- ordered InAs0.8Sb0.2 (R3m): PET-MAD-S 1.6 (machine-learned potential) bulk modulus 52 GPa
- TiAgAl5 (P4/mmm): DFT (PBEsol) bulk modulus 98 GPa
- Mg2Be4S3Se3 (P3m1): PET-MAD-S 1.6 (machine-learned potential) bulk modulus 69 GPa
- NaAuPbTe2 (P2/c): PET-MAD-S 1.6 (machine-learned potential) bulk modulus 26 GPa
- Co3PtN (Pm-3m): PET-OMat-S (machine-learned potential) bulk modulus 215 GPa
- Ti3Mo5 (Im-3m): DFT (PBEsol) bulk modulus 210 GPa
- ordered Sn0.25Ge0.125Si0.625 (P-42m): HISS bulk modulus 83 GPa
- LaAuOS (Cmme): r2SCAN meta-GGA bulk modulus 84 GPa
- In2GaAl2As5 (I-4m2): PET-MAD-S 1.6 (machine-learned potential) bulk modulus 62 GPa
- ordered In0.4Al0.6P (I-4m2): PET-OMAD-S (machine-learned potential) bulk modulus 75 GPa
- LaGa2Ge2 (P-3m1): MACE-MPA-0 (machine-learned potential) bulk modulus 57 GPa
- MgCuZn (Pm): PET-MAD-S 1.6 (machine-learned potential) (remark: doubtful) bulk modulus 79 GPa [lab value: MgCuZn (phase not stated): bulk modulus 58 GPa]
- WMo2STe4Se (Cm): rVV10 bulk modulus 40 GPa
- CoBiTe (Pmn21): DFT (PBEsol) bulk modulus 99 GPa
- Mg4RhAu (P4/mmm): PET-OMAD-S (machine-learned potential) bulk modulus 66 GPa
- InPO4 (Cmmm): SevenNet-l3i5 (machine-learned potential) bulk modulus 193 GPa [lab value: InPO4 (Cmcm): bulk modulus 97 GPa (powder, synchrotron XRD in a diamond anvil cell)]
- Na2ScInBr6 (R3): PET-MAD-S 1.6 (machine-learned potential) bulk modulus 17 GPa
- Mg6HgS6Se (R3m): DFT (PBEsol) bulk modulus 56 GPa
- ZrSc2Al9 (P-3m1): r2SCAN meta-GGA bulk modulus 100 GPa
- ScPdSi (P-62m): MACE-MPA-0 (machine-learned potential) bulk modulus 122 GPa
- WTaSi2 (P-6m2): PET-OMAD-S (machine-learned potential) bulk modulus 197 GPa
- RbY2InS4 (P-6m2): PET-OMAD-S (machine-learned potential) bulk modulus 47 GPa
- Sr2CuAgAl4Si2 (C2): HSE06 hybrid DFT bulk modulus 69 GPa
- SrNiZnGa (R3m): MACE-MPA-0 (machine-learned potential) bulk modulus 46 GPa
- CoAl2 (Fm-3m): SevenNet-l3i5 (machine-learned potential) bulk modulus 104 GPa
- V3WSi2C2 (P3m1): DFT (PBEsol) bulk modulus 229 GPa
- Hf3ZrN2S2 (P3m1): MACE-MPA-0 (machine-learned potential) bulk modulus 163 GPa
- RbScTe2 (P-3m1): DFT (PBEsol) bulk modulus 33 GPa
- CdCo2O3 (P3m1): MACE-MPA-0 (machine-learned potential) (remark: not the ground state) bulk modulus 125 GPa
- HgGa4P4S (R3m): PET-MAD-S 1.6 (machine-learned potential) bulk modulus 74 GPa
- Y2Ir2In (Immm): PET-OMAD-S (machine-learned potential) bulk modulus 118 GPa
- Y3PdAl3Si2 (P-62m): PET-OMat-S (machine-learned potential) bulk modulus 93 GPa